Q: What does HSE06 give for monoclinic AsP (P21/m, #11)?
A: The calculated least direct gap is 1.11 eV, the calculated band gap with spin-orbit coupling is 0.23 eV and the calculated least direct gap with spin-orbit coupling is 1.10 eV.
As measured, P0.5As0.5 (alloy, Cmce) has a band gap of 0.26 eV (absorption edge from polarised infrared reflection).

Task: estimate the r2SCAN+rVV10 result for rhombohedral AgCoTe2 (R-3m, #166).
Answer: permittivity at 633 nm (ε1) 8.9 and permittivity at 633 nm (ε2) 16

Task: estimate the r²SCAN result for orthorhombic BiFeSe (Pbca, #61).
Answer: mean Bader charge (Bi) 0.17 e, mean Bader charge (Fe) 0.62 e and mean Bader charge (Se) -0.79 e

Task: estimate the r²SCAN result for rhombohedral RhIr (R-3m, #166).
Answer: mean Bader basin volume (Rh) 13.2 Å³ and mean Bader basin volume (Ir) 14.7 Å³